Computed values

Formula; Symmetry; Case; Functional; Remark; Result; measured
ordered Ge₀.₇₅Sn₀.₂₅; C2/m; (110) surface plane, 4.0 Å slab, dangling bonds saturated with H; r²SCAN; -; valence band maximum below the vacuum level 5.57 eV; -
2H-WTe₂; -; freestanding sheet, number of layers: 3; rev-vdW-DF2; -; computed minimum vertical band gap 1.043 eV; -
MoW₂S₄Se₂; Cm; -; PET-MAD-S 1.6+D3(BJ) (machine-learned potential); -; incompressibility 54 GPa; -
Zr2AlC MAX phase; P63/mmc; -; PBEsol; -; "lattice parameter a 3.291 Å; length of lattice vector c 14.53 Å"; a = 3.323, c = 14.57 Å (powder XRD)
TiRuNiAl; P4mm; -; PBE; -; "lattice parameter a 3.073 Å; length of lattice vector c 5.749 Å; mass density 7.177 g/cc; average nearest-neighbor distance 2.582 Å; smallest interatomic separation 2.568 Å"; -
AgNaCl₂; P4/mmm; (110) surface plane, film 5.5 angstroms in thickness; LDA; -; computed minimum vertical band gap 2.452 eV; -
L12 PtPd₃; Pm-3m; neutral platinum-on-palladium antisite defect, simulation box of 32 atoms; vdW-DF-cx; -; electronic DOS in a window of about ±0.4 eV centered on the Fermi energy 1.536 states/eV per atom; -
HfSnSe4; P2/m; sheet, 3 layers; LDA; -; workfunction 6.06 eV; -
PdBeF₆; R-3; copper substituting for palladium, substitution level 1/4; PBE; doubtful: the moment doesn't fit the electron count, so bands are partly filled on this k-mesh; "net spin magnetic moment per cell 2.475 μB; largest atomic spin magnetic moment 1.052 μB"; -
In; Im-3m; (111) surface, 6.6 Å film; PBE; -; workfunction 3.83 eV; In (tetragonal, I4/mmm): work function 4.12 eV
Ta₂PdN₃Br₃; Cm; -; LDA; -; ΔE_f -0.92 eV per atom; -
Ga₃Ta₁₂Ge; Fm-3; -; PBE; -; "mass density 14.57 g/cc; average nearest-neighbor distance 2.670 Å; lattice parameter a 10.38 Å; mean separation ⟨d⟩ between germanium and its 12 closest neighbors 2.887 Å; mean separation ⟨d⟩ between gallium and its 12 closest neighbors 2.906 Å"; -
ordered Cd₀.₅Zn₀.₅Se; Pmc2₁; neutral cadmium vacancy defect, 32-atom supercell, referenced to the pure elements; SevenNet-0+D3(BJ) (machine-learned potential); -; energy of formation 2.22 eV; -
WSeTe; -; neutral selenium vacancy defect in a sheet, simulation box of 36 atoms; PBE0@PBE; doubtful; electron affinity χ 3.55 eV; -
Zn₂SrSi₂; Imm2; (010) surface plane, film 4.4 angstroms in thickness; PBEsol; -; workfunction 3.58 eV; -
MgBeO2; Cm; -; r²SCAN; doubtful: it includes the strain energy of another functional's geometry; BeO–MgO mixing energy (P63mc endmembers as reference) 151.0 meV/atom; -